We ran LAK on Pb2FeNbO6 (Pmm2) (spins alternating (100) planes) (remark: doubtful: it includes the strain energy of another functional's geometry) and found that its energy relative to the ferromagnetically initialized state is -406.5 meV per Fe atom. When ilmenite-type magnesium metastannate (R-3) (at 2.5 GPa) is calculated with PBE+D3, the average volume per atom is 11.6 Å³/atom. When monoclinic SbIn (C2/m) is calculated with PBE, the D(E) averaged from about 0.2 eV below to about 0.2 eV above EF is 0.557 states/eV per atom, the direction-averaged Drude plasma frequency is 8.253 eV and the orientationally averaged ρλ figure of merit is 8.737 10⁻¹⁶ Ω m². When TiPtPd2Si4 (Pm) (+4.5% shear strain between [010] and [001]) is calculated with PET-OMAD-S (machine-learned potential), the strain energy Es is 7.017 meV/atom and the shear stress τ is 3.405 GPa. When tetragonal AlTaO4 (aluminum orthotantalate) (P-4m2) (at 6 GPa) is calculated with HSE06@PBE, the computed smallest valence-to-conduction band gap at the same k-point is 5.110 eV. When trigonal MgGeN2 (magnesium germanium nitride) (P3m1) (-1% biaxial strain in the (0001) plane) is calculated with PBE+D3(BJ), the computed smallest valence-to-conduction band gap at the same k-point is 0.257 eV. Measurements on MgGeN2 (Pna21) find a band gap of 4.28 eV (film, optical transmittance). When hexagonal Ni2AsSb (P-6m2) (-1.5% uniaxial strain along [11-20]) is calculated with MACE-MPA-0 (machine-learned potential), the strain energy Es is 1.385 meV/atom and the stress along the uniaxial loading direction (positive for tension) is -1.825 GPa. We ran GFN1-xTB (tight binding) on an isolated sheet of ZrSe2 (zirconium(IV) selenide) (on the lattice of PtSe2) and found that its computed energy gap is 0.47 eV. We ran optB88-vdW on Ti5Nb (Pmmm) (remark: doubtful: it relaxed to a cell whose proportions differ from the given one's by over 8%) and found that its E_form is 0.08 eV/atom. When cubic Cu2O (red copper oxide) (Pn-3m) (+1.2% biaxial strain in the (001) plane) is calculated with r2SCAN, the computed energy gap is 0.71 eV. In experiments on unstrained Cu2O (cuprite, Pn-3m), the band gap is 2.1 eV. When orthorhombic Ta2VC3 (Immm) is calculated with rev-vdW-DF2, the D(E) averaged from about 0.2 eV below to about 0.2 eV above EF is 0.411 states/eV per atom. When an isolated sheet of WNbTe4 (-1% biaxial strain in its plane) is calculated with LDA, the D(E) averaged from about 0.2 eV below to about 0.2 eV above EF is 0.338 states/eV per atom. We ran PBE on tetragonal MgVPCl (P4/mmm) (-2.25% biaxial strain in the (001) plane, other dimensions held) and found that its nearest-neighbor distance averaged over all atoms is 2.558 Å, its min. Cl–1NN distance is 2.558 Å and its d_max from Cl to its first coordination shell is 2.575 Å. We ran PBEsol on monoclinic Sc3InAl2N6 (Cm) (-1.5% biaxial strain in the (001) plane) and found that its d_max from In to its first coordination shell is 2.292 Å and its lattice strain Δd/d0 of the (001) planes is 0.638 %. When cubic AcH2 (actinium dihydride) (Fm-3m) (-0.75% uniaxial strain along [111]) is calculated with r2SCAN, the a-axis lattice constant is 5.909 Å, the calculated density is 7.373 g/cm^3, the nearest-neighbor distance averaged over all atoms is 2.553 Å, the min. Ac–1NN distance is 2.553 Å, the d_max from Ac to its first coordination shell is 2.561 Å and the ⟨ε⊥⟩ is 0.125 %. In experiments on unstrained AcH2 (fcc, Fm-3m), a = 5.67 Å and the density is 8.35 g/cm³. We ran PBE+U on ilmenite cobalt titanium trioxide (+3% biaxial strain in the (10-10) plane) and found that its computed energy gap is 0.18 eV. Measurements on unstrained CoTiO3 (R-3) find a band gap of 2.2 eV. When PdNiGe (P4/nmm) is calculated with MACE-MPA-0 (machine-learned potential), the average volume per atom is 14.0 Å³/atom. When orthorhombic HfTi3O8 (Cmmm) (-0.75% uniaxial strain along [010]) is calculated with PBEsol, the d_max from Ti to its first coordination shell is 1.996 Å. When monoclinic lithium metaborate is calculated with PBEsol, the conduction-band effective mass is 0.63 m0. We ran rev-vdW-DF2 on monoclinic RuO4 (ruthenium tetraoxide) (C2/c) (-1.6% uniaxial strain along [001]) and found that its computed smallest valence-to-conduction band gap at the same k-point is 2.371 eV. When tetragonal lead(II) titanate is calculated with PBEsol (remark: without LO-TO splitting), the top zone-centre optical mode is 654 cm⁻¹. Experimentally, it has a highest zone-centre phonon of 626.8 cm⁻¹ (tetragonal perovskite, ceramic, 300 K, unpolarised Raman). We ran PBE on cubic Cu2Se (dicopper selenide) (Pn-3m) (at 3 GPa) and found that its conduction-band effective mass is 0.35 m0. We ran HSE06@PBE on monoclinic YLuSi2O7 (C2) (-1.6% biaxial strain in the (001) plane) and found that its computed energy gap is 6.67 eV. We ran PET-OMat-S (machine-learned potential) on tetragonal La2ScTiO6 (P4/mmm) and found that its lowest optical-branch frequency at the BZ center (negative for an imaginary mode) is -116.1 cm⁻¹.